## SrTl2O2 (space group R-3m)
vdW-DF-C09 results
volume: 20.5 A^3/atom

## Pd$_{2}$Ti (space group I4/mmm), uniaxial strain ε = +1% along [100]
GGA-PBEsol results
remark: without LO-TO splitting
top zone-centre optical mode: 213 1/cm

## As$_{2}$In$_{5}$PSb$_{2}$ (space group C2/m), +2.25% shear, axes [001] and [010]
r²SCAN results
lowest optical phonon frequency at Γ (imaginary shown as negative): 38.37 1/cm

## PbTiO$_{3}$ (lead titanium oxide) (space group Imma), keeping the PbHfO$_{3}$ lattice
DD-r2SCANH results
calculated E$_{g}$^dir: 3.225 eV

## FeLu$_{3}$Sb (space group P4/mmm), keeping the La$_{3}$FeSb lattice
OFR2 results
DOS near E$_{F}$ (about ±0.2 eV): 1.076 states/eV per atom

## Hf4SnC2As (space group P-6m2)
DFT-LDA results
E$_{f}$: -0.98 eV atom⁻¹

## Ca$_{4}$S$_{4}$SeSr$_{2}$Te (space group C2)
GGA-PBEsol results
remark: doubtful
conduction-band effective mass: 0.40 m_0

## Cd$_{2}$Cs$_{2}$Li$_{2}$SSe$_{3}$ (space group C2)
GGA-PBEsol results
bulk modulus B$_{0}$: 25 GPa

## Cu$_{5}$SbTi (space group P4/mmm)
SG4 results
DOS near E$_{F}$ (about ±0.2 eV): 0.725 states/eV per atom

## Au2BrI (space group P-421m)
DD-r2SCANH+SOC results
calculated energy gap: 2.68 eV

## AlBa$_{4}$Ga$_{4}$Si$_{3}$ (space group I$\bar{4}$2m)
r²SCAN results
E$_{f}$: -0.35 eV atom⁻¹

## CaInLi$_{2}$ (space group Fm$\bar{3}$m), keeping the CaAu$_{2}$In lattice
r2SCAN-L results
DOS near E$_{F}$ (about ±0.2 eV): 0.643 states/eV per atom
⟨v$_{F}$⟩: 4.182 10⁵ m/s

## cubic perovskite BaMoO3 (space group Pm-3m), +1% uniaxial strain along [001], other dimensions held
LDA (VWN) results
DOS near E$_{F}$ (about ±0.2 eV): 0.386 states/eV per atom

## Zn4SeS2Te (space group I-4), +1% biaxial strain in the (100) plane
DFT-LDA results
calculated energy gap: 1.23 eV

## Ba$_{2}$MnO$_{3}$ (space group Immm), keeping the Sr$_{2}$MnO$_{3}$ lattice
r²SCAN results
average nearest-neighbor distance: 2.122 Å
average Ba-site bond length (7 nearest neighbors): 2.622 Å

## IrLa (space group P6$_{3}$/mmc)
GGA-PBEsol results
basal-plane resistivity due to electron-phonon scattering at room temperature: 17.29 uOhm cm
phonon contribution to the c-axis resistivity at room temperature: 16.82 uOhm cm
electron-phonon coupling strength λ: 0.168
mean free path of electrons at room temperature: 16.27 nm

## CaTiF6 (space group Fm-3m), -1% uniaxial strain along [110]
HSE06+BSE results
binding energy of the lowest zero-momentum exciton: 3.769 eV
lowest bright exciton energy: 4.520 eV
refractive index at λ = 589 nm from the Bethe–Salpeter equation: 1.564

## As$_{2}$TiZr (space group R$\bar{3}$m)
DFT-LDA results
DOS near E$_{F}$ (about ±0.2 eV): 0.599 states/eV per atom
⟨v$_{F}$⟩: 4.448 10⁵ m/s

## double antiperovskite I$_{2}$Li$_{6}$OS
r²SCAN results
calculated energy gap: 4.15 eV

## Ag$_{2}$CdGeS$_{2}$Te$_{2}$ (space group C2)
r²SCAN results
volume: 27.1 A^3/atom

## FeGa2Se4 (space group I-42m)
r²SCAN results
isotropic shear modulus μ (Hill approximation): 24.78 GPa
polycrystalline Young's modulus (Hill): 62.51 GPa
highest Gamma-point phonon wavenumber of the calculated cell: 290.3 1/cm
largest local spin magnetic moment μ$_{spin}$: 3.389 μB
Poisson's ratio ν$_{H}$ in the Hill approximation: 0.261
aggregate compressional wave velocity V$_{P}$: 3.919 km s⁻¹

## Cd$_{3}$Mg$_{3}$Se$_{2}$Te$_{4}$ (space group P3m1), biaxial ε$_{∥}$ = -0.5%, (0001) plane
r²SCAN results
unit-cell parameter a: 4.470 Å
lattice parameter c: 22.06 Å
volumetric mass density: 4.693 g/cc
average nearest-neighbor distance: 2.711 Å
d$_{min}$(Te–first shell): 2.768 Å
longest Te–neighbour distance in the first coordination sphere: 2.834 Å

## chalcopyrite magnesium silicon arsenide, at p = 0.5 GPa
r²SCAN results
unit-cell parameter a: 5.905 Å
lattice parameter c: 10.65 Å
volumetric mass density: 3.616 g/cc
average nearest-neighbor distance: 2.418 Å
d$_{min}$(Si–first shell): 2.354 Å
longest Si–neighbour distance in the first coordination sphere: 2.354 Å
experimental value: MgSiAs2 (I-42d) at ambient pressure: a = 5.908, c = 10.6 Å

## Mg$_{2}$Pd$_{3}$Sb (space group P$\bar{3}$m1)
r2SCAN+SOC results
DOS near E$_{F}$ (about ±0.2 eV): 0.329 states/eV per atom